Calculated properties

We ran HSE06+D3(BJ) on monoclinic C₁₀H₆Tl₂F₄N₄ (C2/m) (at 1 GPa) and found that its volume is 12 Å³/atom. We ran DFT (PBEsol) on tetragonal Zn₂MgS₃ (I-4m2) and found that its volume is 20 Å³/atom. When monoclinic PdTa₃Si₃ (C2/m) is calculated with DFT (PBEsol), the volume is 15 Å³/atom. When LaCu2Si (Cmcm) is calculated with DFT (r2SCAN), the volume is 18 Å³/atom. We ran PET-OMat-S (machine-learned potential) on orthorhombic Mo₆W₅Nb (Immm) and found that its volume is 16 Å³/atom. We ran DFT (r2SCAN) on tetragonal RbIF (I4/mmm) and found that its volume is 30 Å³/atom. As measured, C18H16S2 (P21/c) at ambient pressure has a volume of 10.58 Å³/atom (300 K, diffraction). When monoclinic C₁₈H₁₆S₂ (P2₁/c) (at 4.5 GPa) is calculated with r2SCAN+D3(BJ), the volume is 8 Å³/atom. When orthorhombic BiSr₂PO₆ (Cmc2₁) is calculated with DFT (PBEsol), the volume is 16 Å³/atom. When tetragonal NaCoBa₂N (P4/mmm) is calculated with DFT (r2SCAN), the volume is 25 Å³/atom. We ran rev-vdW-DF2 on monoclinic SOI₂ (P2₁/m) and found that its volume is 29 Å³/atom. When tetragonal Ni₄Co₁₅Fe (P4/mmm) (at 7.5 GPa) is calculated with PET-OMat-S (machine-learned potential), the volume is 10 Å³/atom. Measurements on C5H6O2 (P21/c) find a volume of 9.14 Å³/atom (163 K, diffraction). When monoclinic C₅H₆O₂ (P2₁/c) is calculated with BEEF-vdW, the volume is 10 Å³/atom. We ran DFT (r2SCAN) on Pb6Cd4Se4TeS5 (Pm) and found that its volume is 26 Å³/atom. When Ag5PO4F2 (Amm2) (+3% uniaxial strain along [100]) is calculated with hybrid DFT (HSE06), the volume is 15 Å³/atom. As measured, PdTe (P63/mmc) has a volume of 21.17 Å³/atom (diffraction). We ran PET-OMAD-S (machine-learned potential) on PdTe (P63mc) (remark: doubtful: it relaxed to a cell whose proportions differ from the given one's by over 8%) and found that its volume is 27 Å³/atom. We ran GFN1-xTB (tight binding) on monoclinic Bi₃SbSeTe₅ (Pm) (under biaxial strain of +0.5% in the (001) plane) and found that its volume is 29 Å³/atom.